Simulation summary

* ScB7N8 (Amm2): PBE+D3(BJ) calculated band gap 1.50 eV
* C, freestanding sheet: GFN1-xTB (tight binding) (remark: without LO-TO splitting) highest zone-center phonon 1508 cm⁻¹
* monoclinic CoPd2Ni (P2/m, monoclinic): PET-OMat-S (machine-learned potential) volume 13.3 Å³ per atom
* L10 MnPd: DFT (PBE) (remark: not the ground state) mean Fermi velocity 5.892 10⁵ m/s, spin polarisation near the Fermi level -37.97 %, largest spin moment on one atom 3.950 μB; vs measured: MnPd (CuAuI type, P4/mmm): ordered moment 4.4 μB (for Mn, 298 K, neutron diffraction)
* CoCu2 (P-3m1): SevenNet-0 (machine-learned potential) volume 11.3 Å³ per atom
* rock-salt ScN, in the HfN lattice: DFT (PBE) Poisson's ratio (Hill average) 0.187, longitudinal speed of sound in a polycrystal 9.577 km/s, transverse speed of sound in a polycrystal 5.943 km/s, elastic Debye temperature 862.2 K; vs measured: unstrained ScN (Fm-3m): Debye temperature 721 K
* monoclinic Cd3HgSe4 (Pm, monoclinic): HSE06+D3(BJ) calculated smallest direct gap 1.141 eV
* Zr4CN3 (Cmmm), -1% uniaxial strain along [001]: DFT (PBEsol) density of states within about 0.2 eV of the Fermi level 0.283 states/eV per atom
* wurtzite BeO (P63mc), -0.5% biaxial strain in the (0001) plane: DFT (PBEsol) (remark: without LO-TO splitting) highest zone-center phonon 878 cm⁻¹; vs measured: unstrained BeO (bromellite, P63mc): highest zone-centre phonon 1097 cm⁻¹ (Raman)
* cubic Be5Au (F-43m, cubic): r2SCAN meta-GGA volume 9.6 Å³ per atom; vs measured: volume 9.44 Å³/atom (diffraction)
* tetragonal MoSiC2 (P-4m2, tetragonal): WC density of states within about 0.2 eV of the Fermi level 0.691 states/eV per atom, mean Fermi velocity 3.820 10⁵ m/s
* Mn2Ta2O7 (Fd-3m): DFT (PBEsol) (remark: not the ground state) largest spin moment on one atom 4.220 μB
* monoclinic Ge6SeTe5 (Cm, monoclinic), +2% equibiaxial strain in (001), other strain components zero: r2SCAN meta-GGA electron effective mass 0.25 electron masses
* trigonal CdZnTe2 (P3m1, trigonal): DFT (PBEsol) volume 31.1 Å³ per atom
* orthorhombic CrTiCN (Pmmm, orthorhombic), under +4.5% shear between [010] and [001]: DFT (PBEsol) magnetic moment 0.00 μB per atom
* trigonal GeSi3 (P3m1, trigonal), ε_biax = +2.4% in the (0001) plane: DFT (PBEsol) calculated smallest direct gap 0.250 eV
* orthorhombic GeSiO4 (Ima2, orthorhombic): rigid-ion Morse (force field) volume 21.2 Å³ per atom
* TiWS2Se2, freestanding sheet: r2SCAN meta-GGA calculated band gap 0.00 eV
* trigonal SnGe5Si2 (P3m1, trigonal), P3m1 ordering, 10% unlike pairs: AM05 volume 23.6 Å³ per atom
* TlGaSeTe, freestanding sheet: HSE06 hybrid DFT calculated smallest direct gap 0.275 eV
* trigonal WMoN2 (P-3m1, trigonal), [0001] axis strained uniaxially by +0.5%: DFT (PBEsol) lattice constant a 2.826 Å, lattice constant c 5.730 Å, density 12.89 g/cm³, mean distance to the nearest neighbour 2.169 Å, shortest distance from W to its first shell of neighbours 2.167 Å, longest distance from W to its first shell of neighbours 2.167 Å
* rhombohedral Ti7C3N4 (R3m, rhombohedral), ε_biax = +0.75% in the (11-20) plane: DFT (PBEsol) volume 9.7 Å³ per atom
* tetragonal CoPtAl2 (P4/mmm, tetragonal): r2SCAN meta-GGA density of states within about 0.2 eV of the Fermi level 0.266 states/eV per atom, mean Fermi velocity 7.542 10⁵ m/s, spin polarisation near the Fermi level 20.37 %, largest spin moment on one atom 1.053 μB
* AgCu2Ga (P4/mmm), +3% biaxial strain in the (001) plane: DFT-LDA density of states within about 0.2 eV of the Fermi level 0.286 states/eV per atom, mean Fermi velocity 10.47 10⁵ m/s
* trigonal Zr2NbN3 (P-3m1, trigonal): MS2 calculated band gap 0.00 eV
* trigonal Ga2SeS (P3m1, trigonal): DFT-LDA calculated band gap 0.79 eV
* monoclinic IrPdCo2Ge4 (Pm, monoclinic): DFT (PBE) mean distance from the Ir site to its 10 nearest neighbours 2.663 Å
* orthorhombic Ba3HfTi2O9 (Amm2, orthorhombic), [001] axis strained uniaxially by +2.4%: DFT (PBEsol) (remark: doubtful) hole mass (harmonic mean over directions) 1.285 m_e
* FeS (Pnma): PET-OMat-S (machine-learned potential) formation energy -0.31 eV per atom; vs measured: FeS (α, P-62c): formation enthalpy -95.06 kJ/mol (298.15 K)
* trigonal Cu2InGaO4 (P-3m1, trigonal): r2SCAN meta-GGA volume 12.3 Å³ per atom
* tetragonal CdSbGaS4 (I-4, tetragonal): HSE06@PBE calculated smallest direct gap 1.880 eV
* ilmenite MgSnO3: WC volume 11.6 Å³ per atom